Calculated properties

Crystal  Symmetry  Case  observed  Theory  Remark  Net moment [μB/atom]
MnAlGe  -  (100) film, about 8 Å thick, with Fe for the outermost Mn  -  r²SCAN  -  0.8
beta-FeB  Pnma  -  saturation moment per atom 0.56 μB (FeB type, bulk magnetic measurements)  GGA-PBE  -  0.6
B2 FeCo  Pm-3m  -  saturation moment per atom 2.5 μB (0 K)  LDA  -  2.3
Co  Fm-3m  (111) surface, 12.0 Å film  -  GGA-PBEsol  -  1.6
FePt (iron platinum)  R-3m  (11-20) face, 8.1 Å slab  -  WC  -  1.7
Co3Pd  Imm2  (100) surface, 3.9 Å film  -  LDA  -  1.5
MnPd2Li  Fm-3m  (110) surface, 4.3 Å film  -  r²SCAN  -  1.2
ordered Hf2.5Ti0.5CrN4  I4/mmm  -  -  vdW-DF2  -  0.3
tetragonal diiron arsenide  -  (100) face, 7.3 Å slab  -  r²SCAN+rVV10  -  1.9
1T-chromium ditelluride  P-3m1  -  saturation moment per atom 0.7 μB (magnetisation)  LDA  -  0.8
bcc Fe  Im-3m  -  saturation moment per atom 2.2 μB (bcc)  GGA-PBE  -  2.2
Mn2NiPd3Ge3  Amm2  -  -  AM05  -  0.7
FeCoPd  I4mm  (100) face, 7.0 Å slab  -  GGA-PBE  -  1.7
Fe3CoB2  Fmm2  -  -  GGA-PBE  -  1.1
FeCoNi  I4mm  -  Fe0.3333Co0.3333Ni0.3333 (alloy, Fm-3m): saturation moment per atom 1.7 μB (5 K, SQUID magnetometry)  GGA-PBE  -  1.7
Fe3Ni  Fm-3m  (110) surface, 4.0 Å film  -  GGA-PBEsol  -  2.3
BaPbV2Se6  P-6m2  -  -  r²SCAN+rVV10  -  0.2
NiH  -  (001) film, about 11 Å thick, with Co for the outermost Ni  -  WC  -  0.3
Ni3Fe  I4/mmm  (100) face, 3.5 Å slab  -  GGA-PBEsol  -  1.3
tetrataenite (NiFe)  -  (110) face, 5.2 Å slab  -  r²SCAN  -  1.9
CuAu-type NiPt  -  -  Ni0.5Pt0.5 (alloy, Fm-3m): saturation moment per atom 0.22 μB (average moment per atom)  LDA  -  0.5
Ni (nickel)  -  (111)-cut slab, ≈10 Å thick, Ni → Au substitution at the outermost Ni sites  -  GGA-PBE  -  0.4
orthorhombic CrVO4  Cmcm  (110) surface, 9.2 Å film  -  GGA-PBE  -  0.5
VSe2 (vanadium(IV) selenide)  P-3m1  2D sheet, layer count 1  -  vdW-DF-cx  doubtful  0.1
VAg3  Pm-3m  -  -  LDA (VWN)  -  0.9
RhCo  P-6m2  (11-20) face, 7.9 Å slab  -  GGA-PBEsol  -  1.3
Cd3CoSeS3  Amm2  -  -  GGA-PBE  -  0.4
CoAgCu3  Imm2  (010) face, 5.5 Å slab  -  GGA-PBE  -  0.4
Ni12Ge2AlSi  I4/mmm  -  -  LDA  -  0.0
Ni2Cu3  C2/m  (001) surface, 4.0 Å film  -  r²SCAN  -  0.3
CoPdNi  P3m1  (11-20) face, 6.6 Å slab  -  r²SCAN  -  1.1
Sr2HfRuO6  I4/m  -  -  PBE+rVV10L  -  0.2